{"compound": "ferroelectric LiTaO3", "space_group": "R3c", "lab value": "volume 10.56 Å³/atom (diffraction)", "method": "PBEsol", "cell volume per atom [Å3/atom]": 10.4}
{"compound": "Mg₂CdAs₂", "space_group": "P4̄m2, #115", "method": "r²SCAN", "remark": "doubtful: it includes the strain energy of another functional's geometry", "heat of formation [eV atom⁻¹]": -0.48}
{"compound": "V₂SSeTe₂", "space_group": "P3m1, #156", "method": "PBE", "DOS within ~0.4 eV of EF [states/eV per atom]": 0.516, "spin polarisation of the electronic states near the Fermi level [%]": -25.02, "maximum spin magnetic moment on a single atom [Bohr magnetons]": 1.087}
{"compound": "V3Mn3Sn2", "space_group": "P-6m2", "method": "PBEsol", "net magnetization [Bohr magnetons per atom]": 0.45}